First-principles data

| formula | symmetry | theory | remark | result | observed |
|---|---|---|---|---|---|
| Cs2KMnO4 | Pmn21 | r2SCAN+U | the magnetic order is undecided | maximum local magnetic moment 1.56 Bohr magnetons; magnetization 0.00 T; energy of the lowest non-ferromagnetic order relative to the ferromagnetic state 0.0 meV per magnetic atom | - |
| Ce2Mn2Cu6Al9 | R-3m | r2SCAN | - | maximum local magnetic moment 3.53 Bohr magnetons; magnetization 0.00 T; absolute value of the spin polarization at EF 0.0 % | - |
| CuMn2F6 | P1 | r2SCAN+U | - | maximum local magnetic moment 4.19 Bohr magnetons; magnetization 0.41 T; energy of the lowest non-ferromagnetic order relative to the ferromagnetic state -39.4 meV per magnetic atom | - |
| Ti2CoIr | Fm-3m | r2SCAN | - | maximum local magnetic moment 1.63 Bohr magnetons; magnetization 0.35 T; absolute value of the spin polarization at EF 66 %; energy of the lowest non-ferromagnetic order relative to the ferromagnetic state 26 meV per magnetic atom | - |
| double perovskite strontium copper tungstate | - | r2SCAN+rVV10 | - | maximum local magnetic moment 0.70 Bohr magnetons | ordered moment = 0.57 μB (for Cu, at 3 K, by neutron diffraction, on a powder) |
| CoCr2Se4 | C2/m | r2SCAN+rVV10 | - | maximum local magnetic moment 2.79 Bohr magnetons; magnetization 0.00 T; energy of the lowest non-ferromagnetic order relative to the ferromagnetic state -35 meV per magnetic atom | - |
| Cs2Li2NiO4 | P-1 | r2SCAN+rVV10 | - | maximum local magnetic moment 1.96 Bohr magnetons; magnetization 0.00 T; energy of the lowest non-ferromagnetic order relative to the ferromagnetic state -16 meV per magnetic atom | - |
| Ni2(BO3)(NO3) | R32 | r2SCAN+U | - | maximum local magnetic moment 1.66 Bohr magnetons; magnetization 0.00 T; energy of the lowest non-ferromagnetic order relative to the ferromagnetic state -10 meV per magnetic atom | - |
| BaCrS2 | P4/nmm | PBE | - | maximum local magnetic moment 3.04 Bohr magnetons; magnetization 0.00 T; energy of the lowest non-ferromagnetic order relative to the ferromagnetic state -9 meV per magnetic atom | - |
| KCoF4 | Cm | r2SCAN | - | maximum local magnetic moment 3.01 Bohr magnetons; magnetization 0.19 T; energy of the lowest non-ferromagnetic order relative to the ferromagnetic state -110 meV per magnetic atom | - |
| Zr6TiFe14Co8 | Fm-3m | r2SCAN | - | maximum local magnetic moment 2.67 Bohr magnetons; magnetization 1.15 T; absolute value of the spin polarization at EF 52 % | - |
| Na3Cd2IrO6 | C2/m | r2SCAN | - | maximum local magnetic moment 0.86 Bohr magnetons; magnetization 0.00 T; energy of the lowest non-ferromagnetic order relative to the ferromagnetic state -6 meV per magnetic atom | - |
| CoCr2O6 | P42/mnm | r2SCAN+U | - | maximum local magnetic moment 1.74 Bohr magnetons; magnetization 0.42 T; absolute value of the spin polarization at EF 100 %; energy of the lowest non-ferromagnetic order relative to the ferromagnetic state 123 meV per magnetic atom | - |
| C15b ZrNi5 | - | r2SCAN | - | maximum local magnetic moment 0.70 Bohr magnetons; magnetization 0.25 T; absolute value of the spin polarization at EF 61 %; energy of the lowest non-ferromagnetic order relative to the ferromagnetic state 63 meV per magnetic atom | - |
| LiTh2Co3 | P63/mmc | r2SCAN | - | maximum local magnetic moment 1.60 Bohr magnetons; magnetization 0.00 T; absolute value of the spin polarization at EF 0.0 %; energy of the lowest non-ferromagnetic order relative to the ferromagnetic state -7 meV per magnetic atom | - |
| antiperovskite tetramanganese nitride | Pm-3m | PBE | - | maximum local magnetic moment 3.13 Bohr magnetons; magnetization 0.37 T; absolute value of the spin polarization at EF 53 %; energy of the lowest non-ferromagnetic order relative to the ferromagnetic state -19 meV per magnetic atom | ordered moment = 3.85 μB (ε, for Mn, 77 K, corner site Mn I (0,0,0), neutron diffraction), saturation magnetisation = 0.23 T (cubic, 298 K) |
| U5N4S | P63/mmc | r2SCAN | the magnetic order is undecided | maximum local magnetic moment 1.80 Bohr magnetons; magnetization 0.21 T; absolute value of the spin polarization at EF 5 %; energy of the lowest non-ferromagnetic order relative to the ferromagnetic state -22 meV per magnetic atom | - |
| LiMnBr3 | P6322 | r2SCAN+U+rVV10 | - | maximum local magnetic moment 4.56 Bohr magnetons; magnetization 0.00 T; energy of the lowest non-ferromagnetic order relative to the ferromagnetic state -22 meV per magnetic atom | - |
| KFeH3 | P63/mmc | r2SCAN | the magnetic order is undecided | maximum local magnetic moment 1.95 Bohr magnetons; magnetization 0.39 T; absolute value of the spin polarization at EF 47 %; energy of the lowest non-ferromagnetic order relative to the ferromagnetic state 2 meV per magnetic atom | - |
| FeNi3Al2Si2 | P1 | r2SCAN | - | maximum local magnetic moment 0.96 Bohr magnetons; energy of the lowest non-ferromagnetic order relative to the ferromagnetic state -14 meV per magnetic atom | - |
| calcium ferrite | I-4 | r2SCAN+U | - | maximum local magnetic moment 3.72 Bohr magnetons; magnetization 0.00 T; energy of the lowest non-ferromagnetic order relative to the ferromagnetic state -285 meV per magnetic atom | CaFe2O4 (Pnma): ordered moment = 4 μB (for Fe, 4.2 K) |
| TlVI3 | P63/mmc | r2SCAN+rVV10 | - | maximum local magnetic moment 2.57 Bohr magnetons; magnetization 0.00 T; energy of the lowest non-ferromagnetic order relative to the ferromagnetic state -96 meV per magnetic atom | - |
| La3CoO | P-3m1 | r2SCAN | - | maximum local magnetic moment 1.54 Bohr magnetons; magnetization 0.11 T; absolute value of the spin polarization at EF 32 %; energy of the lowest non-ferromagnetic order relative to the ferromagnetic state 40.6 meV per magnetic atom | - |
| NbMn4Al8 | I4/mmm | r2SCAN | - | maximum local magnetic moment 2.57 Bohr magnetons; magnetization 0.60 T; absolute value of the spin polarization at EF 28 %; energy of the lowest non-ferromagnetic order relative to the ferromagnetic state 54 meV per magnetic atom | - |